monoclinic calcium platinum plutonium oxide (Ca2PtPuO6) (C2/m, no. 12) was studied in r2SCAN+U, where its sizes of spin moments (with spin-orbit coupling, Pu) equals 2.00 μB and its net spin moment (with spin-orbit coupling) equals 1.95 μB per formula unit.

Within r2SCAN meta-GGA, orthorhombic magnesium iridium boride (MgIr2B2) (Fddd, no. 70) is found to have a quadrupole coupling size (B) of 1.78 MHz and a highest NQR line (B) of 0.991 MHz.

YIrAl4Si2 (P4/mmm) was studied in r2SCAN meta-GGA, where its interband ε2 (0.5 eV) equals 36, its interband ε2 (0.75 eV) equals 40, its interband ε2 (1 eV) equals 34, its interband ε2 (1.25 eV) equals 29, its interband ε2 (1.5 eV) equals 28 and its interband ε2 (2 eV) equals 24.

Sr2PdAu3Ga4 (P-4m2) was studied in r2SCAN meta-GGA, where its mean Bader charge (Sr) equals 1.44 e, its mean Bader charge (Pd) equals -0.69 e, its mean Bader charge (Au) equals -1.16 e and its mean Bader charge (Ga) equals 0.32 e.

Within r2SCAN+rVV10, hexagonal strontium calcium selenide (SrCaSe2) (P63/mmc, no. 194) is found to have an electron mass (in the ab plane) of 0.54 m_e and an electron mass (along c) of 0.41 m_e.

Within r2SCAN meta-GGA, hexagonal GdV6Sn6 intermetallic (P6/mmm, no. 191) is found to have a net moment of 0.38 μB/atom. In the lab, it shows a saturation moment per atom of 0.5385 μB (MgFe6Ge6-type hexagonal, single crystal, in a saturating field, 2 K, isothermal magnetisation).

Within r2SCAN meta-GGA, monoclinic copper titanium sulfide (Cu2TiS3) (C2/m, no. 12) is found to have a mean electron mass of 1.30 m_e.

Within r2SCAN meta-GGA, tetragonal Hf3Cu4Sn4 intermetallic (I-42m, no. 121) is found to have an electrons per atom (filled shells, Hf 5d) of 3.1, a band centre from the Fermi level (filled shells, Hf 5d) of -2.48 eV, an electrons per atom (filled shells, Cu 3d) of 9.6, a band centre from the Fermi level (filled shells, Cu 3d) of -3.88 eV, an electrons per atom (filled shells, Sn 5s) of 1.4 and a band centre from the Fermi level (filled shells, Sn 5s) of -7.77 eV.